[PET-OMat-S (machine-learned potential)] InAlN2 (P3m1): volume = 13.3 Å³/atom
[r2SCAN meta-GGA] dipalladium silicide (#194), external pressure of 20 GPa: volume = 13.0 Å³/atom; vs experiment: Pd2Si (P-62m) at ambient pressure: volume = 13.94 Å³/atom (diffraction)
[PET-OMat-S (machine-learned potential)] Hf₅CN₄ (#166): volume = 11.8 Å³/atom
[PBE+U] Sr₃MnO₅ (#140): volume = 15.3 Å³/atom
[TPSS] B3 aluminium antimonide, (001)-plane biaxial strain: +0.8%: volume = 30.2 Å³/atom; vs experiment: unstrained AlSb (F-43m): volume = 28.86 Å³/atom (diffraction)
[DFT (PBEsol)] Ag2ClBr (Amm2): volume = 21.2 Å³/atom
[LAK] CoFe2O4 (Fd-3m), +1.5% biaxial strain in the (001) plane (remark: doubtful): volume = 11.2 Å³/atom
[SevenNet-0 (machine-learned potential)] willemite-II Si3N4 (I-43d), -0.5% biaxial strain in the (111) plane: volume = 9.7 Å³/atom; vs experiment: unstrained Si3N4 (P63/m): volume = 10.40 Å³/atom (295 K, diffraction)
[PET-OMAD-S (machine-learned potential)] CdInGe (#216): volume = 24.6 Å³/atom
[EAM (force field)] Ag₃CuAl₈ (#21), (001)-plane biaxial strain: -1.6%: volume = 17.7 Å³/atom
[DFT (PBE)] CdHgSTe (#25), (001)-plane biaxial strain: +1%: volume = 31.4 Å³/atom
[DFT (PBE)] Ta₅Cr₃Al₂C₆ (#156): volume = 12.0 Å³/atom
[DFT (PBE)] GeSi₄C₅ (#82): volume = 10.8 Å³/atom
[DFT (PBEsol)] Au₂MnGeS₄ (#121): volume = 20.9 Å³/atom
[DFT (PBEsol)] CaSb2TiS6 (R3): volume = 22.9 Å³/atom
[MEAM (force field)] B2 PdAl, external pressure of 10 GPa: volume = 12.5 Å³/atom
[PBE+U] K₂CrMnF₁₀ (#26): volume = 15.6 Å³/atom
[DFT (PBEsol)] antiperovskite Ca₃PbO, +2% strain applied along the [110] axis: volume = 22.4 Å³/atom; vs experiment: unstrained Ca3PbO (Pm-3m): volume = 22.77 Å³/atom (diffraction)
[r2SCAN meta-GGA] Ge₂SeTe (#8), (010)-plane biaxial strain: -1%: volume = 25.4 Å³/atom
[r2SCAN meta-GGA] Cd4SeTe3 (P3m1), -1% biaxial strain in the (0001) plane: volume = 33.2 Å³/atom
[BLYP] vanadium(IV) carbide (#194): volume = 11.0 Å³/atom; vs experiment: VC (Fm-3m): volume = 9.14 Å³/atom (diffraction)
[DFT (PBEsol)] WCo₂Ni₂Si₇ (#160), (0001)-plane biaxial strain: -1%: volume = 12.9 Å³/atom
[DFT (PBEsol)] face-centered cubic titanium, +0.8% strain applied along the [110] axis: volume = 16.7 Å³/atom; vs experiment: unstrained Ti (P63/mmc): volume = 17.66 Å³/atom (diffraction)
[DFT (PBEsol)] Mo₂O₃S₃ (#12): volume = 18.6 Å³/atom